Computed values

PET-OMat-S (machine-learned potential) gives InBNAs (R3m) (+4.5% shear strain between [1-100] and [0001]) a strain energy of 3.774 meV atom⁻¹ and a τ of 1.863 GPa. PBEsol gives LaYTa2O8 (#5) a theoretical E_gap of 4.00 eV. r²SCAN predicts that In2AlNP2 (#119) (keeping the In2AlNAs2 lattice) has a theoretical minimum direct band gap of 0.230 eV. PBEsol predicts that ordered Ba0.5Ca0.5As (#187) has a volume of 30.4 A^3/atom. HSEsol gives ordered Sn0.375Si0.625 (#160) a theoretical minimum direct band gap of 0.599 eV. HSE06 predicts that Ti5In (#10) has a mean density of states in a window of roughly ±0.4 eV centred on E_F of 0.866 states/eV per atom. PET-MAD-S 1.6 (machine-learned potential) gives GaSeS (#53) an incompressibility of 30 GPa. r2SCAN+rVV10 gives Cu3Au-type MnNi3 a theoretical E_gap of 0.00 eV. When it is measured, the band gap is 0 eV (ordered fcc, metallic, no gap). HSE06 predicts that LaFeSi3 (#107) has a mean density of states in a window of roughly ±0.2 eV centred on E_F of 0.315 states/eV per atom, a G_VRH of 76.10 GPa, an isotropic Young's modulus in the Voigt–Reuss–Hill (VRH) scheme of 189.2 GPa, an elastic modulus C11 of 217.5 GPa, an elastic modulus C12 of 71.57 GPa and an elastic modulus C13 of 76.10 GPa. HSE06 gives Cu7Si (#225) ([110] axis strained uniaxially by +0.5%) a theoretical E_gap of 0.00 eV. PBEsol gives RbTlBa2Cl6 (#146) a static dielectric constant ε_0 of 7.4. r2SCAN+D3(BJ) predicts that chalcopyrite MgSiAs2 (biaxially strained by -1.5% in the (001) plane) has a theoretical minimum direct band gap of 1.628 eV. Experiment gives unstrained MgSiAs2 (I-42d) an optical gap of 1.83 eV (at an unstated temperature). PBEsol predicts that Zr5Mo (#65) has an incompressibility of 104 GPa. SevenNet-l3i5 (machine-learned potential) gives Cd2PbS2Te (#119) (remark: doubtful: the cell is unstable against strain in DFT) an elastic modulus C11 of 55.15 GPa, an elastic modulus C12 of 28.27 GPa, an elastic modulus C13 of 36.51 GPa, an elastic modulus C33 of 48.75 GPa and an elastic modulus C44 of -10.53 GPa. PET-OMAD-S (machine-learned potential) gives Sr2AsBr (#166) a volume of 31.9 A^3/atom. rSCAN predicts that BaSrCa2Sb2O (#107) has a hole eff. mass (directional harmonic avg.) of 0.254 m_e. r²SCAN predicts that LiMgBN2 (#119) has an average electronic part of the relative permittivity of 2.997, a n_avg (long-wavelength limit, mean over directions) of 1.731 and a birefringence n_∥ − n_⊥ relative to the optic axis of 0.225. r2SCAN+rVV10+SOC gives Cu2Ga2TeS3 (#5) an energy relative to the composition-weighted average of CuGaS2 and CuGaTe2 in their I-42d forms of 40.49 meV atom⁻¹. PET-OMat-S (machine-learned potential) gives Sr2MgS3 (#164) an incompressibility of 54 GPa. PBEsol gives La3NOS2 (#12) a lowest optical phonon frequency at Γ (imaginary shown as negative) of 62.68 cm-1, an average electronic part of the relative permittivity of 6.358 and a n_avg (long-wavelength limit, mean over directions) of 2.522. HSE06 gives Sc2GeTe (#160) (remark: doubtful: it includes the strain energy of another functional's geometry) an energy per atom referenced to the P63/mmc structure of 99.33 meV atom⁻¹. LDA predicts that BeCd2STe2 (#8) has a ΔH_f of -0.49 eV/atom. PBEsol gives SrSnF6 (R-3m) a theoretical E_gap of 4.77 eV. LDA gives YSeI (#59) (keeping the YSI lattice) a theoretical E_gap of 1.97 eV.